DFT-HSE06 gives Po3Se in Im-3m a theoretical band gap of 0.00 eV.

MACE-MPA-0 (machine-learned potential) predicts that orthorhombic Co-Al compound Co₄Al₁₃ in Pnnm has a formation energy of -0.40 eV/atom.

DFT-PBEsol predicts that trigonal In₃SbTe₂ in P3̄m1 has a theoretical band gap of 0.00 eV.

DFT-r2SCAN predicts that a neutral Be monovacancy (11-fold site) in tetragonal beryllium boride Be₄B in P4/nmm (40-atom cell, B-rich) (remark: doubtful) has a formation energy of 1.00 eV.

DFT-PBEsol predicts that the (101̄0) hexagonal Hf-Pd-In compound HfPdIn surface in P6̄2m (19.7 Å film) has a density of states within about 0.2 eV of the Fermi level of 0.670 states/eV per atom.

r2SCAN+rVV10 predicts that the (111) cubic V-Cr compound VCr surface in Fd3̄m (16.6 Å film) has a work function of 4.19 eV.

r2SCAN+rVV10 gives the (100) surface of RhCoP in P4/nmm (19.2 Å film) a density of states within about 0.2 eV of the Fermi level of 0.804 states/eV per atom.

MS-B86bl gives the (100) tetragonal Mn-Ni-Cu compound MnNiCu₂ surface in I4̄m2 (7.2 Å film) (remark: doubtful: it includes the strain energy of another functional's geometry) a surface energy of 1.84 J/m2.

DFT-HSE06 predicts that a neutral In monovacancy in rhombohedral Mg-Pd-In compound MgPd₃In₃ in R3̄m (28-atom cell, from the pure elements) (remark: doubtful: it includes the strain energy of another functional's geometry) has a formation energy of 1.57 eV.

Experimentally, SnGe7 (alloy, Fd-3m) has a band gap of 0.46 eV (film, 295 K, photoluminescence peak). DFT-HSE06 predicts that tetragonal tin germanide SnGe₇ in P4̄m2 has a theoretical widest gap near the Fermi level of 0.315 eV and a theoretical gap between filled and empty levels of 0.315 eV.

DFT-HSE06 predicts that the (110) cubic cesium lithium iron chloride Cs₂LiFeCl₆ surface in Fm3̄m (14.1 Å film) (remark: not the ground state) has a surface energy of 0.14 J/m2.

DFT-PBEsol predicts that Ni at the Co position (site 3 of 3) in rhombohedral Co-Al compound Co₃Al₄ in R3m (16.7% Ni) has a lattice constant a of 2.700 Å, a lattice constant c of 42.96 Å, a mean distance from the doped site to its 12 nearest neighbours of 2.582 Å and a change in volume per atom of 0.564 %.

DFT-HSE06 predicts that the (001) monoclinic CsAuTeSe₂ surface in C2/c (14.5 Å film) has a theoretical band gap of 2.20 eV.

DFT-r2SCAN predicts that a 2D sheet of As₂O₃ has an ionization energy of 6.33 eV.

r2SCAN+D4 predicts that the (100) tetragonal barium gallium aluminum telluride BaGaAlTe₄ surface in P4/nbm (16.8 Å film) has an electron affinity of 4.04 eV.

MACE-MPA-0 (machine-learned potential) gives the (001) cubic barium palladium germanide BaPdGe surface in P2₁3 (13.5 Å film) a surface energy of 0.71 J/m2.

DFT-HSE06 predicts that vanadium at the Si position in orthorhombic SiGeO₄ in Cmmm (1 in 4) (remark: doubtful) has a theoretical widest gap near the Fermi level of 3.075 eV.

DFT-PBEsol gives cubic Mg-Y-Cu compound MgYCu₂ in Fm3̄m a density of states within about 0.2 eV of the Fermi level of 0.793 states/eV per atom and a mean Fermi velocity of 4.482 10⁵ m/s.

DFT-HSE06 gives a neutral Se monovacancy (next to 3 Ge) in triclinic Ge₂SbSe₃ in P1̄ (36-atom cell) a density of states within about 0.4 eV of the Fermi level of 0.160 states/eV per atom.

DFT-HSE06 gives a neutral Zr monovacancy in tetragonal hafnium zirconium tantalum germanide HfZrTa₂Ge₂ in I4mm (30-atom cell) a density of states within about 0.4 eV of the Fermi level of 0.443 states/eV per atom.

DFT-r2SCAN gives Fe at the Pt position in tetragonal cesium platinum hydride Cs₂PtH₄ in P4₂/mnm (1 in 4) a substitution energy of 2.88 eV.

SevenNet-0 (machine-learned potential) predicts that monoclinic praseodymium silver oxide Pr₂Ag₂O₅ in C2/m has an elastic Debye temperature of 282.9 K.

HSEsol gives B at the C position (site 1 of 3) in monoclinic Zr₆C₅O in C2/m (1 in 20) a density of states within about 0.4 eV of the Fermi level of 0.171 states/eV per atom.

DFT-HSE06 predicts that the (001) surface of CsVSe2 in C2/c (8.0 Å film) has a net magnetic moment of 0.50 μB/atom.